Simulation summary

| Crystal | Space group | Case | Functional | Atomic volume [Å³/atom] | experiment |
|---|---|---|---|---|---|
| B4N3P | Amm2 | - | vdW-DF-cx | 7.3 | - |
| SbMoN | P4/nmm | - | PBE | 17.9 | - |
| InPdCuAg | F-43m | - | r2SCAN+rVV10 | 15.9 | - |
| ordered NiAs0.5Sb0.5 | P-6m2 | uniaxial [11-20] strain of -1.5% | PBE | 16.4 | - |
| Al6WTi | P4/mmm | - | PBE | 15.4 | - |
| TaLaO4 | P-4m2 | - | PBE | 12.8 | TaLaO4 (Cmc21): volume 13.61 Å³/atom (diffraction) |
| ZrCdO2Br2 | P4mm | pressurized to 4 GPa | PET-OMAD-S+D3(BJ) (machine-learned potential) | 16.5 | - |
| Ge2Bi2SeSTe3 | Cm | - | MACE-MPA-0 (machine-learned potential) | 30.9 | - |
| rutile GeO2 | - | - | rigid-ion Morse (force field) | 9.4 | volume 9.23 Å³/atom (diffraction) |
| Mg4YSr | P6_3mc | - | PET-OMat-S (machine-learned potential) | 28.2 | - |
| SnZn2GeO6 | R3 | pressurized to 12 GPa | rigid-ion Morse (force field) | 9.8 | - |
| CoMn | P-6m2 | uniaxial [0001] strain of +3% | PBEsol | 10.2 | - |
| TlCr3B4 | Pmmm | - | LDA | 9.4 | - |
| Hf5N5O2 | C2/m | uniaxial [010] strain of -1% | MACE-MPA-0 (machine-learned potential) | 11.6 | - |
| Sb2RhCoO6 | P4mm | - | rev-vdW-DF2 | 11.8 | - |
| Ga2In2SSe3 | P3m1 | - | PBE+D3(BJ) | 26.0 | - |
| Au | Fm-3m | - | LDA | 16.6 | volume 16.96 Å³/atom (diffraction) |
| WSnS2Se2 | P2/m | pressurized to 2 GPa | optB88-vdW | 22.0 | - |
| ordered Mg0.5Zn0.5Te | P4/mmm | - | SevenNet-0 (machine-learned potential) | 25.5 | - |
| NbWGe2Si2 | Amm2 | - | r2SCAN | 14.8 | - |
| MoW2C3 | P-6m2 | uniaxial [11-20] strain of +2% | PET-OMat-S (machine-learned potential) | 10.6 | - |
| Rb5Sr2As3 | I4/mmm | - | PBE | 40.3 | - |
| L12 Al3Y | - | - | PET-OMat-S (machine-learned potential) | 19.4 | - |
| Ti3Cr3S | Cm | - | PET-MAD-S 1.6 (machine-learned potential) | 14.0 | - |